DFT results

At the r²SCAN level, Ga2 Mg4 N1 (I4_1/amd) shows a cell volume per atom of 16.1 Å³ per atom.
At the r²SCAN level, Cu4 Se4 Ti1 (P-43m) (temperature: 300) shows a r2SCAN-BTE phonon thermal conductivity at 300 K, maximised over all directions of 3.37 W/mK, an isotopically pure average lattice thermal conductivity at 300 K (r2SCAN, BTE) of 3.39 W/mK, a 4-phonon to total scattering rate ratio for heat-carrying modes (phonon BTE, r2SCAN, 300 K) of 12.7 %, a cutoff MFP giving half of the total lattice thermal conductivity at 300 K by the BTE with the r2SCAN meta-GGA of 106.5 nm, a κ_ph,a (300 K, r2SCAN BTE) of 3.37 W/mK and a κ_ph(300 K) parallel to b from the Peierls–Boltzmann equation at the r²SCAN level of 3.37 W/mK.
According to r²SCAN, Ag4TeSe5 (P1) has a bulk modulus B_0 of 28 GPa.
At the GGA-PBEsol level, B2 Co3 Sm1 (P6/mmm) shows a cell volume per atom of 10.8 Å³ per atom. When it is measured, the volume is 11.29 Å³/atom (diffraction).
At the r²SCAN level, Ca5CdO6 (C2/m) (temperature: 300) shows a r2SCAN-BTE phonon thermal conductivity at 300 K, maximised over all directions of 9.32 W/mK, an isotopically pure average lattice thermal conductivity at 300 K (r2SCAN, BTE) of 8.17 W/mK, a 4-phonon to total scattering rate ratio for heat-carrying modes (phonon BTE, r2SCAN, 300 K) of 10.2 %, a cutoff MFP giving half of the total lattice thermal conductivity at 300 K by the BTE with the r2SCAN meta-GGA of 44.4 nm, a κ_ph,a (300 K, r2SCAN BTE) of 8.98 W/mK and a κ_ph(300 K) parallel to b from the Peierls–Boltzmann equation at the r²SCAN level of 7.06 W/mK.
According to r²SCAN, O3 Sr1 Zn2 (Immm) has a percentage of the positive CTE contribution offset by negative-Grüneisen modes at 300 K (r2SCAN) of 0.00 %, an α_V/3 at 300 K (r2SCAN, full QHA) of 15.2 ppm/°C, a largest principal value of the r²SCAN thermal expansion tensor at 300 K of 26.6 ppm/°C, a lowest linear thermal expansion coefficient in any direction at 300 K (r2SCAN) of -2.5 ppm/°C and a thermal expansion coefficient along the axis of lowest expansion at 300 K calculated with r2SCAN of -2.5 ppm/°C.
According to r2SCAN+D4, Li5BiS4 (P2/m) has a cell volume per atom of 17.9 Å³ per atom.
According to r²SCAN, B2 C1 S1 (I-42d) has a ρ_calc of 3.09 g/cm^3, an energy above the convex hull of competing phases of 75 meV atom⁻¹ and a cohesive energy of 5.96 eV atom⁻¹.
At the r2SCAN+rVV10 level, Bi1 Li1 (Fm-3m) shows a formation enthalpy of -0.06 eV atom⁻¹.
At the r²SCAN level, perovskite LaErO3 shows a ρ_calc of 7.89 g/cm^3 and an energy above the convex hull of competing phases of 4 meV atom⁻¹.
According to r²SCAN, Be1 C1 Nb3 (Cmcm) has a formation enthalpy of -0.44 eV atom⁻¹.
At the r2SCAN+rVV10 level, Lu1 N2 W1(10-1) surface (P-1) shows an ionization energy of 2.47 eV.
At the rev-vdW-DF2 level, PdTeIBr (P-1) shows a net spin moment of 0.00 Bohr magnetons per atom.
At the r²SCAN level, Pt4 Rh5 (I4/mmm) shows a cell volume per atom of 14.5 Å³ per atom.
At the linear response in r2SCAN level, B31 nickel monosilicide shows an EPC constant λ of 0.23.
At the r²SCAN level, delafossite copper scandium oxide (R-3m) shows a ρ_calc of 4.59 g/cm^3, an energy above the convex hull of competing phases of 12 meV atom⁻¹ and a cohesive energy of 5.99 eV atom⁻¹.